Computed values

Within r²SCAN, Co₂MnO₅ [#15] is found to have a magnetic moment of 0.0 μB/atom.
Within PBEsol, TiTaGe₂ [#123] is found to have a density of 9.787 g/cm³, a mean distance to the nearest neighbour of 2.756 Å, a lattice constant a of 3.361 Å, a lattice constant c of 5.618 Å and a mean distance from the Ge site to its 12 nearest neighbours of 2.869 Å.
ScSr₂VO₆ [#123] was studied in PBEsol+U, where its volume equals 12 Å³/atom.
Within PBEsol, Hf₃WO₈ [#47] (under biaxial strain of +2% in the (001) plane) is found to have a longest distance from O to its first shell of neighbours of 2.669 Å and a strain normal to the (001) plane of -1.938 %.
WPN3 [Amm2] (+2% biaxial strain in the (010) plane, other dimensions held) was studied in PBEsol, where its mean distance to the nearest neighbour equals 1.730 Å, its shortest distance from W to its first shell of neighbours equals 2.036 Å and its longest distance from W to its first shell of neighbours equals 2.052 Å.
Within WC, ordered Hf₀.₅Zr₀.₅O₂ [#88] (+2.4% uniaxial deformation along [001], cell otherwise fixed) is found to have a calculated smallest direct gap of 4.308 eV.
wolframite-type ZnWO₄ (under biaxial strain of +2% in the (100) plane) was studied in PBE (remark: doubtful), where its hole mass (harmonic mean over directions) equals 1.487 m_e.
Within PBEsol, Sn [#65] is found to have a bulk modulus of 54 GPa. Experiment gives Sn (I41/amd) a bulk modulus of 52 GPa.
Within WC, ordered PdNiGe₀.₅Si₁.₅ [#6] (under biaxial strain of +3% in the (001) plane) is found to have a density of states within about 0.2 eV of the Fermi level of 0.273 states/eV per atom, an energy relative to the unstrained cell of 14.74 meV/atom and a mean in-plane stress, positive in tension of 5.726 GPa.
A two-dimensional structure of WSeS (+2.25% uniaxial strain along the shortest lattice vector) was studied in PBEsol+SOC (remark: doubtful), where its electron affinity equals 3.9 eV.
Within r²SCAN, tetragonal BaO₂ (+3% uniaxial strain parallel to [110]) is found to have a volume of 17 Å³/atom. In the lab, unstrained BaO2 (I4/mmm) shows a volume of 16.33 Å³/atom (diffraction).
Within PBE, CoNiZnSn [P4mm] (-1.2% biaxial strain in the (001) plane) is found to have a magnetic moment of 0.2 μB/atom.
Within PW91, cubic SrHfO₃ (remark: doubtful: it includes the strain energy of another functional's geometry) is found to have an energy relative to the I4/mcm structure of 28.09 meV/atom.
Within r²SCAN, Cd₃Hg₃Be₅ZnS₁₂ [#157] (-4.5% biaxial (0001) strain at constant perpendicular cell length) is found to have a calculated band gap of 1.0 eV.
EuB₄O₇ [#31] was studied in PBE+U, where its formation energy equals -3.0 eV/atom.
Within PBEsol, stannite Cu₂HgGeS₄ [#121] (under biaxial strain of +1.5% in the (001) plane) is found to have an energy relative to the unstrained cell of 2.184 meV/atom and a mean in-plane stress, positive in tension of 1.202 GPa.
YAl₂GaN₄ [#65] (under biaxial strain of +3% in the (010) plane) was studied in PBE (remark: doubtful), where its hole mass (harmonic mean over directions) equals 0.609 m_e.
SnSi₂O₆ [#21] (under biaxial strain of +3% in the (100) plane) was studied in rigid-ion Morse (force field), where its energy relative to the unstrained cell equals 14.60 meV/atom and its mean in-plane stress, positive in tension equals 4.694 GPa.
Within PBEsol, ordered MgBeTe₀.₅Se₁.₅ [#160] is found to have an elastic constant C13 of 32.43 GPa, an elastic constant C33 of 121.7 GPa, an elastic constant C44 of 16.51 GPa, a Poisson's ratio (Hill average) of 0.315, a longitudinal speed of sound in a polycrystal of 4.598 km/s and a transverse speed of sound in a polycrystal of 2.389 km/s.
Sn3SeTe2 [P-3m1] (-2.25% biaxial strain in the (0001) plane, other dimensions held) was studied in PBE, where its lowest optical phonon at the zone centre (negative if imaginary) equals -31.75 cm⁻¹.
ordered NiGe₀.₁₂₅Si₀.₈₇₅ [#8] (under biaxial strain of -0.8% in the (001) plane) was studied in PET-OMAD-S (machine-learned potential), where its volume equals 12 Å³/atom.
Within PBE, SnCSi₆ [#111] (under biaxial strain of -1.5% in the (001) plane) is found to have a lattice constant a of 5.297 Å, a lattice constant c of 5.322 Å, a density of 3.327 g/cm³, a mean distance to the nearest neighbour of 2.163 Å, a shortest distance from Si to its first shell of neighbours of 2.016 Å and a longest distance from Si to its first shell of neighbours of 2.364 Å.
Within PET-OMAD-S (machine-learned potential), HfTi₂Mo₃N₆ [#156] is found to have a formation energy of -1.1 eV/atom.
Within HSE06@PBE, ordered In₀.₂₅Al₀.₇₅P₀.₅As₀.₅ [#25] (at a pressure of 0.5 GPa) is found to have a calculated smallest direct gap of 2.029 eV.
A sheet of TaMoS4 was studied in PET-OMAD-S (machine-learned potential), where its formation energy equals -1.1 eV/atom.
GaAlNAs [#156] (in the GaAlNP lattice) was studied in PBEsol, where its density of states within about 0.2 eV of the Fermi level equals 0.126 states/eV per atom.
Within PBEsol, Hf4VCr2N7 [C2/m] is found to have a volume of 10 Å³/atom.
high tridymite (SiO₂) was studied in PBE0@PBE, where its calculated band gap equals 8.0 eV. Experiment gives SiO2 (phase not stated) a band gap of 9.0 eV (indirect).
AgTlS₂ [#119] was studied in PBEsol, where its density of states within about 0.2 eV of the Fermi level equals 0.698 states/eV per atom and its mean Fermi velocity equals 4.363 10⁵ m/s.
Within r2SCAN+rVV10, Sb₂Te₃ [#15] (at a pressure of 2 GPa) (remark: doubtful) is found to have a density of states within about 0.2 eV of the Fermi level of 0.360 states/eV per atom.
spinel ZnCr₂S₄ (FM spin arrangement) was studied in PBE, where its volume equals 18 Å³/atom. As measured, ZnCr2S4 (Fd-3m) has a volume of 17.78 Å³/atom (diffraction).
FeCoPdNi [#47] was studied in PBEsol, where its lattice constant a equals 3.567 Å, its lattice constant b equals 3.585 Å, its lattice constant c equals 3.691 Å, its density equals 9.850 g/cm³ and its mean distance to the nearest neighbour equals 2.528 Å.